crystal	space group	case	measured	theory	remark	result
Ir0.25Ti0.75O2	Pbca	random mixed crystal	-	r2SCAN	-	ΔH_mix 33.2 meV/atom; mixing enthalpy interaction parameter 0.531 eV per shared site; mass density 5.89 g cm⁻³; excess volume relative to Vegard's law 0.2 %
(110)-oriented tetragonal Ni2 Sn1 Tb2 surface	P4/mbm	half a plane of Sn termination above Tb	-	r2SCAN	-	Sn surface-atom displacement along the outward normal, referenced to the slab center -0.13 Å
(100)-oriented tetragonal Al5 Ir4 Pt1 surface	P4/mmm	3 Al (out of 5 Al) termination above Ir4Pt and, on the other side, 2 Al (out of 5 Al) termination above Ir4Pt	-	r2SCAN	-	surface energy γ̄ (mean of top and bottom surfaces) 2.57 J/m^2; half the trace of the mean surface stress tensor (tensile positive) 3.5 N/m
tetragonal Mg2 N2 Zn1	I4/mmm	N vacancy	-	HSE06	further charges may be stable	charge-state transition level (2+/1+) referenced to the VBM 0.31 eV; charge-state transition level (2+/1+) under the CBM 1.02 eV; charge-state transition level (1+/0) referenced to the VBM 1.29 eV; charge-state transition level (1+/0) under the CBM 0.04 eV
cubic H6 Na2 Pt1	Fm-3m	antisite Pt on the Na sublattice	-	r2SCAN with HSE06 band edges	-	0–0 transition energy for electron capture starting from charge state +1 2.30 eV; lattice relaxation energy for electron capture by the +1 charge state 1.08 eV; luminescence band maximum for radiative capture of an electron by the defect with charge +1 1.22 eV; full width at half maximum of the emission band at room temperature for electron capture at charge +1 0.78 eV
FeB-type YNi	Pnma	neutral Ni vacancy, nickel-rich environment	-	r2SCAN	-	formation energy without structural relaxation 1.20 eV; net magnetic moment change Δμ 0.0 μB
Sc3IrGa5	P-62m	(10-10) surface, ending in Sc over Ga	-	r2SCAN	-	WF 3.70 eV
SmBO3	P-1	(001) surface, ending in 2 O over Sm	-	r2SCAN	-	O surface-atom displacement along the outward normal, referenced to the slab center -0.02 Å
monoclinic Ca1 F5 Ti1	C2/c	-	volume 14.94 Å³/atom (293 K, diffraction)	r2SCAN+U	-	atomic volume 14.9 Å^3/atom
orthorhombic B1 Pd3	Pnma	dilute Fe dopant	-	r2SCAN	it replaces Pd; with a chemical potential of -0.23 eV for the replaced atom	solution enthalpy referenced to the pure solute element 0.35 eV
(11-21)-oriented epsilon-diiron nitride surface	P-31m	3 Fe termination above 2 N	-	r2SCAN	-	WF 4.44 eV
orthorhombic manganese orthoborate	Pnnm	-	-	r2SCAN+U	-	net magnetic moment μ 0.00 Bohr magnetons per atom
4H-silicon carbide	-	N–S complex (N(C)–S(C))	-	HSE06	-	magnetic moment (q = +3) 0 μB; magnetic moment (q = +2) 1 μB; magnetic moment (q = +1) 0 μB; magnetic moment (q = 0) 1 μB
cubic Ti1 W3	Fm-3m	neutral W vacancy, W-rich chemical potential, lattice site 8c, frac. coords. [0.25, 0.25, 0.25]	-	r2SCAN	-	formation energy without structural relaxation 3.65 eV; net magnetic moment change Δμ 0.0 μB
orthorhombic Ca3 N3 V1	Cmcm	H interstitial	-	HSE06	-	charge-state transition level (1+/0) referenced to the VBM 0.95 eV; charge-state transition level (1+/0) under the CBM 0.94 eV
tetragonal Ag2 Cd1 Si1 Te4	I-42m	In atom occupying a Cd lattice site, Δμ at the growth limit of lowest defect ΔHf	-	r2SCAN+rVV10 with HSE06 band edges	-	defect formation energy at the valence band maximum (q = +1) 0.10 eV; defect formation energy at the valence band maximum (q = 0) 1.09 eV; defect formation energy at the valence band maximum (q = -1) 2.17 eV
monoclinic Cu2 Ga1 In1 Se2 Te2	C2	Cu vacancy, 2b (0 0.27 0.5), allowed μi giving the lowest defect E_form	-	r2SCAN+rVV10 with HSE06 band edges	-	defect formation energy with EF halfway between the VBM and CBM -0.12 eV
orthorhombic Au2 O7 Se2	Pba2	Li interstitial, at the chemical potentials of the host's decomposition phases	-	r2SCAN+rVV10 with HSE06 band edges	further charges may be stable	defect formation energy at the valence band maximum (q = +1) -0.46 eV; defect formation energy at the valence band maximum (q = -1) 4.89 eV
cubic Rh2 Se4 Zn1	Fd-3m	Zn vacancy	-	HSE06	-	charge-state transition level (1−/2−) referenced to the VBM 0.59 eV; charge-state transition level (1−/2−) under the CBM 0.75 eV
(111)-oriented orthorhombic iron(III) antimonate surface	Cmmm	2 O termination above FeSb	-	r2SCAN+U	-	energy of occupied surface states above the valence band maximum 0.45 eV; depth of empty surface states below the conduction band minimum 0.15 eV; directionally averaged tensile surface stress 2.0 N/m
rhombohedral Cd1 In4 P4 Se1	R3m	H interstitial	-	HSE06	-	charge-state transition level (1+/0) referenced to the VBM 1.25 eV; charge-state transition level (1+/0) under the CBM 0.00 eV
monoclinic Cl1 Cr1 I2	C2/m	-	-	r2SCAN+U+rVV10	-	site-projected magnetic moment of Cr 2.92 μB; site-projected magnetic moment of I -0.10 μB
tungstenite (tungsten disulphide)	P6_3/mmc	H interstitial	-	HSE06	-	magnetic moment (q = +1) 0 μB; magnetic moment (q = 0) 1 μB; magnetic moment (q = -1) 0 μB
monoclinic Ag2 In2 S3 Se1	C2	-	-	r2SCAN+rVV10	-	convex hull distance ΔE_hull 7 meV/atom; cohesive energy (E_coh) 3.48 eV/atom; mass density 5.15 g cm⁻³